- SnSe₂O₆ (#14), under biaxial strain of -2.4% in the (100) plane: HSE lattice parameter a 4.847 angstrom, lattice parameter b 8.373 angstrom, cell parameter along the c axis 7.016 angstrom, crystal density 4.624 g/cm3, average nearest-neighbor distance 1.730 angstrom, distance from oxygen to the closest atom in its first coordination shell 1.684 angstrom; vs measured: SnSe2O6 (P21/c): a = 4.784, b = 8.529, c = 6.943 Å (single crystal, single-crystal X-ray diffraction, on the paper's own axes); unstrained SnSe2O6 (β, monoclinic, P21/c): density 4.68 g/cm³ (single crystal, calculated from X-ray cell)
- Na₂K₂CsH₅ (#12): LDA (remark: doubtful: it relaxed to a cell whose proportions differ from the given one's by over 8%) volume 18.5 Å^3/atom
- Ru3As7P5 (P1), +3% uniaxial strain along [010]: GGA-PBEsol E(ε) − E(0) 8.629 meV/atom, uniaxial normal stress (compression negative) 5.335 GPa
- Cs3RbAu2As2 (Pm), on the lattice of Cs3RbAu2Sb2: GGA-PBEsol (remark: doubtful) relative permittivity εr (electronic contribution, averaged over directions) 7.146, static refractive index n(0) averaged over directions 2.673
- rhombohedral perovskite GaLaO₃, biaxially strained by +3.6% in the (0001) plane, cell otherwise fixed: r²SCAN lowest zone-centre optic mode frequency (negative when imaginary) 58.30 1/cm, relative permittivity εr (electronic contribution, averaged over directions) 4.739, static refractive index n(0) averaged over directions 2.177, birefringence n∥ − n⊥ relative to the optic axis -0.071
- ZnHgCd₂Se₄ (#160): PET-MAD-S 1.6 (machine-learned potential) lowest zone-centre optic mode frequency (negative when imaginary) 22.25 1/cm, mean phonon thermal conductivity κph at a temperature of 300 K 1.065 W/mK, lattice thermal conductivity κ⊥ (normal to c) at 300 K 1.345 W/mK, c-axis phonon thermal conductivity κph at T = 300 K 0.504 W/mK, κl,avg (300 K, no isotope scattering) 1.074 W/mK
- ordered Ta₀.₅Nb₀.₅C (#141): r²SCAN lattice parameter a 4.473 angstrom, cell parameter along the c axis 8.944 angstrom, crystal density 11.06 g/cm3, average nearest-neighbor distance 2.222 angstrom
- B₂Al₂PAs₃ (#8): GGA-PBEsol (remark: without LO-TO splitting) ω_max(Γ) 658 1/cm
- Pt2Si (I4/mmm), +1.8% shear strain between [110] and [001]: HSE density of states within about 0.2 eV of the Fermi energy 0.204 states/eV per atom, mean Fermi velocity ⟨vF⟩ 12.59 10⁵ m/s, E(ε) − E(0) 1.130 meV/atom, shear stress 1.282 GPa
- Ag2ZnTiS4 (I-4): r2SCAN+SOC enthalpy of formation -0.85 eV per atom
- Li₄TeSeS₄ (#12): r2SCAN+D3(BJ) hole eff. mass (directional harmonic avg.) 0.944 mₑ
- Al₂Os₂YB (#123): GGA-PBEsol calculated Eg 0.00 eV
- TiF3 (Pm-3m): optB88-vdW (remark: without LO-TO splitting) ω_max(Γ) 545 1/cm
- PdPtHf₂ (#38): GGA-PBEsol density of states within about 0.2 eV of the Fermi energy 0.554 states/eV per atom, mean Fermi velocity ⟨vF⟩ 3.595 10⁵ m/s, G_VRH 49.27 GPa, Hill Young's modulus EH 135.3 GPa, unscreened plasma energy averaged over polarisation directions 3.768 eV, ⟨ρλ⟩ (orientational average) 16.57 10⁻¹⁶ Ω m²
- Zn₂Hg₂CaS₅ (#160): MGGAC calculated Eg 1.67 eV
- TiHf₃CN₃ (#107): GGA-PBEsol bulk resistivity at room temperature 18.1 micro-ohm cm